{"compound": "Ge2SSe", "space_group": "Pmn21", "system": "pressure: 4.5 GPa", "method": "PBE0@PBE", "calculated band gap [eV]": 1.78, "observed": "Ge2SSe (alloy, Pnma) at ambient pressure: band gap 1.38 eV (polarised absorption and photoreflectance)"}
{"compound": "Mg3Cd3SSe5", "space_group": "P3m1", "method": "revPBE", "calculated band gap [eV]": 1.22}
{"compound": "LiNO3 (lithium nitrate)", "space_group": "R-3c", "method": "HSE06@PBE", "calculated band gap [eV]": 5.24}
{"compound": "Ir-Cu-Al compound IrCuAl2", "space_group": "P3m1", "system": "in the NiCuAl2 lattice", "method": "PBEsol", "calculated band gap [eV]": 0.00}
{"compound": "hexagonal tungstia", "space_group": "P6/mmm", "method": "PBEsol", "calculated band gap [eV]": 0.62, "observed": "WO3 (hexagonal, P6/mmm): optical gap 3.17 eV (nanostructure, hydrothermal nanosheet film grown with 20% ethanol, UV-Vis Tauc plot)"}
{"compound": "Zr-Co-Bi compound ZrCoBi", "space_group": "F-43m", "system": "-1% uniaxial deformation along [001]", "method": "r²SCAN0", "calculated band gap [eV]": 1.96}
{"compound": "ZrSSe", "space_group": "P3m1", "method": "HSE06", "calculated band gap [eV]": 1.12, "observed": "ZrSSe (alloy, P-3m1): band gap 1.32 eV (optical absorption)"}
{"compound": "Cu2NiTi3S8", "space_group": "R-3m", "system": "+0.8% biaxial strain in the (0001) plane", "method": "PBE", "calculated band gap [eV]": 0.00}
{"compound": "GeTi2O6", "space_group": "C222", "method": "PBE", "calculated band gap [eV]": 3.68}
{"compound": "Cu3TaSe4 (copper tantalum selenide)", "space_group": "P-43m", "method": "r²SCAN+rVV10", "calculated band gap [eV]": 1.74, "observed": "band gap 2.43 eV (powder, optical absorption)"}
{"compound": "calcium cadmium zinc oxide CaCd2ZnO4", "space_group": "P1", "method": "PBE", "calculated band gap [eV]": 0.74}
{"compound": "Cs6Se2ICl", "space_group": "P-6m2", "method": "RPBE", "calculated band gap [eV]": 1.93}
{"compound": "TiHfN2O", "space_group": "Cm", "system": "+3.38% [100]/[010] shear strain", "method": "PBEsol", "remark": "doubtful: the cells may differ in a second way, such as a distortion that only some of them made, so their differences needn't come from the stated change", "calculated band gap [eV]": 1.56}
{"compound": "tungsten molybdenum iridium oxide WMoIrO9", "space_group": "P4mm", "system": "pressure: 12 GPa", "method": "LDA", "calculated band gap [eV]": 0.00}
{"compound": "wurtzite lithium bromide", "space_group": "P63mc", "system": "-3% uniaxial deformation along [1-100]", "method": "PBEsol", "calculated band gap [eV]": 4.84, "observed": "unstrained LiBr (Fm-3m): optical gap 7.2 eV (lowest absorption peak)"}
{"compound": "In2Y3BN6", "space_group": "P4mm", "method": "PBE", "calculated band gap [eV]": 0.00}
{"compound": "CdMg3Ge4O8", "space_group": "Pm", "method": "HSE06", "calculated band gap [eV]": 2.38}
{"compound": "titanium carbide Ti8C5", "space_group": "R-3m", "system": "pressure: 4 GPa", "method": "rSCAN", "calculated band gap [eV]": 0.00}
{"compound": "calcium zirconium titanium oxide Ca2ZrTiO6", "space_group": "P4/mmm", "method": "PBE", "calculated band gap [eV]": 2.42}
{"compound": "tin silicide SnSi4", "space_group": "Cm", "system": "+2.4% isotropic strain within the (001) plane", "method": "PBEsol", "remark": "doubtful: the gap is so narrow that the bands may be crossed or inverted", "calculated band gap [eV]": 0.03}
{"compound": "GaNaSeTe", "space_group": "P4mm", "method": "SCAN", "calculated band gap [eV]": 0.00}
{"compound": "wurtzite SiGe", "space_group": "P63mc", "system": "+0.8% biaxial strain in the (10-10) plane", "method": "PBE0", "calculated band gap [eV]": 1.59, "observed": "Si0.5Ge0.5 (alloy, amorphous): optical gap 1.43 eV (film, hydrogenated a-Si,Ge:H, about 50 at.% Ge, magnetron sputtered, Tauc plot)"}
{"compound": "molybdenum platinum sulfide MoPtS4", "space_group": "P-6m2", "method": "revTPSS", "calculated band gap [eV]": 0.00}
{"compound": "HfZrS4", "space_group": "P2/m", "system": "+2.25% shear strain between [010] and [100]", "method": "HSE06@PBE", "calculated band gap [eV]": 1.60}